{"formula": "Na15Cu(CN2)8", "sg": "Cm", "case": "no spin", "xc": "DFT (r2SCAN)", "volume [Å³/atom]": 12.7}
{"formula": "Zr6ON6", "sg": "R3m", "xc": "DFT (r2SCAN)", "volume [Å³/atom]": 12.1}
{"formula": "SnScBiO6", "sg": "P42nm", "xc": "r2SCAN+rVV10", "volume [Å³/atom]": 12.5}
{"formula": "Ba3SiTeSe4", "sg": "I4/mcm", "xc": "DFT (r2SCAN)", "volume [Å³/atom]": 32.3}
{"formula": "Mo2Mg3Se7", "sg": "P312", "xc": "HSE06+D3", "volume [Å³/atom]": 22.4}
{"formula": "KTcO3", "sg": "Cmmm", "xc": "DFT (r2SCAN)", "volume [Å³/atom]": 12.6}
{"formula": "Zr30BeIn4CBi18", "sg": "P31m", "xc": "DFT (r2SCAN)", "volume [Å³/atom]": 22.6}
{"formula": "LiTlMg2Zn4S8", "sg": "Pmn21", "xc": "r2SCAN+rVV10", "volume [Å³/atom]": 21.0}
{"formula": "BePd44Fe14B", "sg": "Pm", "xc": "DFT (r2SCAN)", "volume [Å³/atom]": 14.3}
{"formula": "NbTi3N4", "sg": "Cmmm", "xc": "DFT (r2SCAN)", "volume [Å³/atom]": 9.8}
{"formula": "Zn4Ni7Te2", "sg": "P4mm", "xc": "DFT (r2SCAN)", "volume [Å³/atom]": 13.7}
{"formula": "WTaCsO5F2", "sg": "Cm", "xc": "r2SCAN+rVV10", "volume [Å³/atom]": 15.7}
{"formula": "GaCuLa2O6", "sg": "R-3", "xc": "DFT (r2SCAN)", "volume [Å³/atom]": 11.7}
{"formula": "Mg6PdTe35O78", "sg": "P1", "xc": "DFT (r2SCAN)", "volume [Å³/atom]": 14.3}
{"formula": "Co7NaF16", "sg": "C2", "xc": "r2SCAN+U", "volume [Å³/atom]": 11.7}
{"formula": "Hf7N8", "sg": "R-3m", "case": "no spin", "xc": "r2SCAN+rVV10", "volume [Å³/atom]": 11.8}
{"formula": "Nb14CrO15", "sg": "Pmmm", "xc": "DFT (r2SCAN)", "volume [Å³/atom]": 12.4}
{"formula": "WTa2Na2S6", "sg": "Cmc21", "xc": "DFT (r2SCAN)", "volume [Å³/atom]": 18.8}
{"formula": "NiAs-type vanadium phosphide", "sg": "P63/mmc", "xc": "r2SCAN+rVV10", "volume [Å³/atom]": 13.8, "observed": "volume 13.62 Å³/atom (diffraction)"}
{"formula": "Pt54RhRu5Er20", "sg": "I4", "xc": "DFT (r2SCAN)", "volume [Å³/atom]": 16.7}
{"formula": "Al2Ga2Ge3SiSe4", "sg": "R3m", "xc": "r2SCAN+rVV10", "volume [Å³/atom]": 23.9}
{"formula": "MgBi4S7", "sg": "Cm", "xc": "r2SCAN+rVV10", "volume [Å³/atom]": 24.6}
{"formula": "W8V2TiCsSi22N44", "sg": "Pm", "xc": "DFT (r2SCAN)", "volume [Å³/atom]": 13.3}
{"formula": "Ba2AgO(PO4)", "sg": "Pbcm", "xc": "DFT (r2SCAN)", "volume [Å³/atom]": 17.2}